GaAuCl₅ in C2 by HSE06 -> calculated direct band gap 2.28 eV
Na3Cd2OsO6 in C2/m by r²SCAN -> calculated direct band gap 1.36 eV
cadmium pyrosulfate (CdS₂O₇) in C2 by HSE06 -> calculated direct band gap 6.28 eV
CsRbSe2 in Imm2 by HSE06 -> calculated direct band gap 2.42 eV
chalcopyrite BeSiAs₂ by HSE06 -> calculated direct band gap 1.64 eV
SD-Li₂PO₂N by HSE06 -> calculated direct band gap 7.61 eV
PH₄Cl₃ in Cmc2₁ by r2SCAN+D4 -> calculated direct band gap 5.40 eV
Mg₂LiKH₆ in C2/m by HSE06 -> calculated direct band gap 4.81 eV, ρ 1.17 g/cm³, E_hull (compound itself excluded from the hull) 13 meV per atom
dilithium cyanamide (Li₂CN₂) in I4/mmm by HSE06 -> calculated direct band gap 4.87 eV, ρ 1.54 g/cm³, E_hull (compound itself excluded from the hull) -326 meV per atom; vs lab value: density 1.51 g/cm³ (tetragonal)
NiY₆Cl₁₀ in P-1 by HSE06 -> calculated direct band gap 0.95 eV
δ-aluminum oxide hydroxide in Pmn2₁ by HSE06 -> calculated direct band gap 7.95 eV
Bi₃Ba₄KO in I4/mcm by HSE06 -> calculated direct band gap 1.42 eV, ρ 5.92 g/cm³, E_hull (compound itself excluded from the hull) -29 meV per atom
thallium manganese trichloride (TlMnCl₃) in Pnma by r2SCAN+rVV10 -> calculated direct band gap 3.61 eV
Ruddlesden-Popper dibarium stannate by HSEsol -> calculated direct band gap 5.00 eV, calculated fundamental gap including spin–orbit effects 4.60 eV, ρ 6.83 g/cm³, E_hull (compound itself excluded from the hull) -30 meV per atom; vs lab value: Ba2SnO4 (I4/mmm): density 6.4 g/cm³ (nanostructure, experimental, nanocrystalline powder, hydrostatic in toluene)
KCrI2F2 in P-62m by r2SCAN+U -> calculated direct band gap 1.12 eV
Mn₂NBr in R-3m by r2SCAN+rVV10 -> calculated direct band gap 2.18 eV
VLiN₂F₄ in I-4 by r²SCAN -> calculated direct band gap 1.73 eV
Rh2MoO6 in P2 by HSE06 -> calculated direct band gap 1.35 eV
PtNa₂H₆ in Fm-3m by r²SCAN -> calculated direct band gap 4.72 eV
La2Al3I12Br3 in C2 by r²SCAN -> calculated direct band gap 2.95 eV
YLiSe₂ in R-3m by HSEsol -> calculated direct band gap 3.54 eV, ρ 4.72 g/cm³, E_hull (compound itself excluded from the hull) -57 meV per atom
SbBO3 in I41 by PBE -> calculated direct band gap 4.08 eV
Hf₂BiNaO₆ in Amm2 by HSE06 -> calculated direct band gap 4.94 eV, ρ 8.30 g/cm³, E_hull (compound itself excluded from the hull) 43 meV per atom
magnesium tetraphosphide (MgP₄) in P4₁2₁2 by HSE06 -> calculated direct band gap 2.14 eV
(C₂HN₃Cl₂)(Cl₂) in P-1 by r2SCAN+D3 -> calculated direct band gap 3.24 eV
lithium tetrathioantimonate (Li₃SbS₄) in I-43m by HSE06 -> calculated direct band gap 3.00 eV
caesium hexachloroniobate(V) (CsNbCl₆) in C2/c by HSEsol -> calculated direct band gap 3.49 eV, ρ 3.10 g/cm³, E_hull (compound itself excluded from the hull) -41 meV per atom
Lu₂LiSbO₆ in R3 by HSE06 -> calculated direct band gap 5.46 eV, ρ 7.41 g/cm³, E_hull (compound itself excluded from the hull) 51 meV per atom
MnLa₂BaS₅ in I4/mcm by r²SCAN -> calculated direct band gap 1.86 eV
Sm(SeO3)F in P21/m by HSE06 (remark: 4f levels left out) -> calculated direct band gap 5.67 eV
CsAu2F7 in C2/c by HSE06 -> calculated direct band gap 4.06 eV
monoclinic GaAlO3 in C2/m by HSE06 -> calculated direct band gap 5.20 eV; vs lab value: GaAlO3 (alloy, R-3c): band gap 6.45 eV (film, XPS energy-loss onset)